Simulation summary

With PET-OMat-S (machine-learned potential), we obtain for MoTi3NbN5 [I4mm] a lowest zone-centre optic mode frequency (negative when imaginary) of -36.39 1/cm. Calculations on Zn2BiNbN4 [Pm] with PBEsol yield a hole effective mass (harmonic mean over directions) of 0.657 m0. With PBE, we obtain for NbWMo6 [Pmmm] (+1.2% uniaxial strain along [100]) a V/N of 16.2 Å³/atom. With MACE-MPA-0 (machine-learned potential), we obtain for Li2MnTa3O8 [R3m] an elastic modulus C44 of 15.24 GPa, a Poisson's ratio (Voigt–Reuss–Hill average) of 0.356, a v_L (polycrystal) of 4.230 km/s, a v_t (polycrystal) of 2.001 km/s and a Debye temperature from elastic constants of 292.9 K. Calculations on NaI [I41/amd] with PBEsol+D3(BJ) (remark: doubtful: it includes the strain energy of another functional's geometry) yield an energy relative to the rock-salt phase of 172.0 meV atom⁻¹. With PBE, we obtain for YAlN2 [R-3m] a lowest zone-centre optic mode frequency (negative when imaginary) of 156.2 1/cm. With PBEsol, we obtain for HfTaCN [Pmm2] a volumetric mass density of 13.88 g/cm^3 and an average nearest-neighbor distance of 2.245 angstrom. Calculations on Hf4Ru2BN [P-3m1] with MACE-MPA-0 (machine-learned potential) yield a polycrystalline shear modulus in the Voigt-Reuss-Hill approximation of 53.90 GPa, a Young's modulus E in the Hill approximation of 143.9 GPa, an elastic modulus C11 of 199.9 GPa, an elastic modulus C12 of 103.3 GPa, an elastic modulus C13 of 104.6 GPa and an elastic modulus C33 of 299.8 GPa. With GW (G0W0@PBE), we obtain for AlTaO4 [C2/m] a calculated bandgap of 6.17 eV. With r2SCAN, we obtain for TiPtSiGe [Pmn21] (+1% uniaxial strain along [100]) an E_strained − E_unstrained of 0.640 meV atom⁻¹ and an applied uniaxial stress (σ > 0 for tension) of 1.362 GPa. With PBEsol, we obtain for NbMo [Cmmm] (+0.75% shear strain between [010] and [100]) a density of states within about 0.2 eV of the Fermi energy of 0.607 states/eV per atom, an average band velocity magnitude at E_F of 7.871 10⁵ m/s, an E_strained − E_unstrained of 0.157 meV atom⁻¹ and a shear component of the stress tensor of 0.409 GPa. Calculations on a sheet of Nb3Se4 (on the lattice of Bi3Se4) with rSCAN yield a vacuum work function of 4.64 eV. As measured, unstrained CoPd (phase not stated) has an ordered moment of 1.97 μB (for Co, neutron diffraction). Calculations on CoPd [P-6m2] (+2.4% uniaxial strain along [11-20], other dimensions held) with LDA yield a density of states within about 0.2 eV of the Fermi energy of 1.094 states/eV per atom, an average band velocity magnitude at E_F of 3.126 10⁵ m/s, a spin polarization P close to the Fermi level of -73.94 % and a largest atomic spin magnetic moment of 1.907 μB. With PBEsol, we obtain for hcp Mg (+1% biaxial strain in the (0001) plane) a perpendicular strain ε_⊥ along the (0001) normal of -0.598 %. With HSE06, we obtain for cubic CsMnF3 [Pm-3m] (on the lattice of CsCdF3) a net spin moment of 1.00 μB/atom. In experiments on LiFeP (P4/nmm), a = 3.698 Å (tetragonal 111-type, 300 K, powder XRD). Calculations on LiFeP [P4/nmm] with r2SCAN yield a length of lattice vector a of 3.672 angstrom, a lattice constant c of 5.843 angstrom, a volumetric mass density of 3.953 g/cm^3, an average nearest-neighbor distance of 2.335 angstrom, a shortest center-to-vertex distance in the Li coordination polyhedron of 2.628 angstrom and a distance from Li to its farthest first-shell neighbor of 2.732 angstrom.